Computed values

When TaSiC₂ [#156] is calculated with r²SCAN, the density of states within about 0.4 eV of the Fermi level is 0.268 states/eV per atom.
We ran r²SCAN on C1b NiMnSb and found that its density of states within about 0.2 eV of the Fermi level is 0.256 states/eV per atom, its mean Fermi velocity is 8.244 10⁵ m/s, its spin polarisation near the Fermi level is 67.34 % and its largest spin moment on one atom is 3.888 μB. Experiment gives it an ordered moment of 3.79 μB (for Mn, 15 K, polarized neutron scattering).
We ran WC on ordered Zn₀.₇₅Cd₀.₂₅S [#215] (remark: doubtful: it includes the strain energy of another functional's geometry) and found that its energy of mixing from ZnS and CdS in the F-43m structure is 14.54 meV/atom.
We ran GGA-PBEsol on the (010) face of Ga₂AlN₃ [#44] (4.7 Å film) and found that its mean distance to the nearest neighbour is 1.856 Å, its distance between the film's outermost nuclei is 3.143 Å and its shortest distance between two atoms is 1.841 Å.